DFT (PBEsol) gives Ag2GaScS4 (I-4, No. 82) a lowest optical phonon at the zone centre (negative if imaginary) of 30.34 cm⁻¹, a mean electronic relative permittivity of 7.141 and a long-wavelength refractive index (mean over directions) of 2.672. Experimentally, unstrained OsB2 (Pmmn) has a volume of 9.14 Å³/atom (diffraction). PET-OMat-S (machine-learned potential) predicts that orthorhombic OsB2 (+1% biaxial strain in the (001) plane) has a volume of 9.4 Å³/atom. PET-OMAD-S (machine-learned potential) predicts that Sc3Pd2Zn3Si (P-62m, No. 189) has a bulk modulus of 101 GPa. HSEsol gives Y2LaInO (P4/mmm) a density of states within about 0.2 eV of the Fermi level of 0.563 states/eV per atom. Measurements on unstrained ZrTe (P-6m2) find a volume of 23.63 Å³/atom (diffraction). DFT-LDA gives WC-type ZrTe (+0.8% biaxial strain in the (10-10) plane) a volume of 23.3 Å³/atom. PET-MAD-S 1.6 (machine-learned potential) predicts that Nb3V3Ir2 (R32, No. 155) has a formation energy of -0.46 eV/atom. LAK predicts that Si5GeSn4 (R3m, No. 160) has a calculated smallest direct gap of 0.168 eV. DFT-LDA gives PbGe2Te3 (Cm) a volume of 27.8 Å³/atom. r2SCAN meta-GGA gives Ta3Mo3Sb2 (R32, No. 155) a calculated band gap of 0.00 eV. MACE-MPA-0 (machine-learned potential) predicts that Ca2AuO2Br (R-3m, No. 166) has a bulk modulus of 57 GPa. HLE17 predicts that SrZnSbH (P3m1, No. 156) has a hole mass (harmonic mean over directions) of 0.199 m_e. WC predicts that GaAlSe3 (Cc) has a hole mass (harmonic mean over directions) of 1.022 m_e. HSE06+D3(BJ) gives TiAs2O6Cl2 (P-3, No. 147) a volume of 19.2 Å³/atom. DFT (PBEsol) predicts that MgCdGe2As4 (I-4, No. 82) has a lattice constant a of 5.951 Å, a lattice constant c of 11.19 Å, a density of 4.877 g/cm³, a mean distance to the nearest neighbour of 2.485 Å and a mean distance from As to its 4 nearest neighbours of 2.529 Å. GW (G0W0 from r2SCAN) predicts that Al3PAs2 (P3m1, No. 156) (on the lattice of Al3PSb2) has a calculated band gap of 1.95 eV. DFT (PBEsol) predicts that B2NP (Pmc21, No. 26) (+3.6% biaxial strain in the (001) plane) (remark: without LO-TO splitting) has a highest zone-center phonon of 886 cm-1. When SnS2 (P-3m1) is measured, the thermal conductivity is 3.45 W/(m K) (nanostructure, 16 nm, in the basal plane, 295 K, microfabricated thermoelectric measurement platform). r2SCAN+D3(BJ) gives 2H-SnS2 (P-3m1, No. 164) (+1.6% uniaxial strain along [11-20]) a lowest optical phonon at the zone centre (negative if imaginary) of 200.0 cm⁻¹, a mean lattice thermal conductivity at 300 K of 10.71 W/(m K), a lattice thermal conductivity across the c axis at 300 K of 15.00 W/(m K), a lattice thermal conductivity along the c axis at 300 K of 2.125 W/(m K) and a mean lattice thermal conductivity at 300 K with a single isotope of each element of 10.92 W/(m K). r2SCAN meta-GGA predicts that BaCuSnGe2 (I4mm) has a density of states within about 0.4 eV of the Fermi level of 0.277 states/eV per atom, a highest zone-centre vibration of the computed cell of 179.7 cm⁻¹ and an energy of mixing from BaCuSn3 and BaCuGe3 in the I4mm structure of 19.36 meV/atom. HISS gives InGa2BAs4 (R3m) (-0.8% biaxial strain in the (0001) plane) (remark: doubtful) a calculated smallest direct gap of 0.442 eV. HSE06 hybrid DFT gives CsAsSTe (R3m, No. 160) a calculated band gap of 1.47 eV. When MgO2 (Pa-3) is measured, the optical gap is 4.41 eV (nanostructure, UV-Vis absorption). HSE03 gives MgO2 (Pa-3, No. 205) a calculated band gap of 6.03 eV. r2SCAN+D3(BJ) gives Be4Se3S (I4mm) a hole mass (harmonic mean over directions) of 0.517 m_e, a highest zone-centre vibration of the computed cell of 650.0 cm⁻¹ and an energy of mixing from BeSe and BeS in the P4/nmm structure of 3.431 meV/atom. DFT (PBEsol) predicts that TiTaPd2Si2 (Amm2, No. 38) (on the lattice of TiTaNi2Si2) (remark: without LO-TO splitting) has a highest zone-center phonon of 423 cm-1. EAM (force field) predicts that MoPd3 (R-3m, No. 166) (+6.75% shear strain between [1-100] and [11-20]) has an energy relative to the unstrained cell of 9.439 meV/atom and a shear stress of 2.983 GPa. r2SCAN meta-GGA gives ZrNbGe2Sb2 (P4mm, No. 99) (-2% biaxial strain in the (001) plane) a lowest optical phonon at the zone centre (negative if imaginary) of 106.6 cm⁻¹. MS1 gives V2PdSi2 (Immm, No. 71) a formation energy of -0.38 eV/atom. HSE06 hybrid DFT gives SiGe (Cm, No. 8) (at 3 GPa) a calculated smallest direct gap of 1.513 eV. DFT (PBEsol) gives La2NiPd (P4/mmm, No. 123) a volume of 22.3 Å³/atom. PET-OMAD-S (machine-learned potential) predicts that Ca6Se3TeS2 (C2/m, No. 12) has a lowest optical phonon at the zone centre (negative if imaginary) of 67.31 cm⁻¹. MACE-MPA-0 (machine-learned potential) predicts that V2MoCr (Fm-3m, No. 225) (-0.75% uniaxial strain along [110]) has a lowest optical phonon at the zone centre (negative if imaginary) of 244.4 cm⁻¹. DFT (PBEsol) predicts that Ca3In2As4 (C2/m, No. 12) has a shear modulus (Hill average) of 22.18 GPa, a Young's modulus (Hill average) of 55.05 GPa, a highest zone-centre vibration of the computed cell of 228.8 cm⁻¹, a Poisson's ratio (Hill average) of 0.241, a longitudinal speed of sound in a polycrystal of 3.838 km/s and a transverse speed of sound in a polycrystal of 2.242 km/s. DFT (PBEsol) gives NbPtCu2 (P4/mmm) a lowest optical phonon at the zone centre (negative if imaginary) of 82.26 cm⁻¹.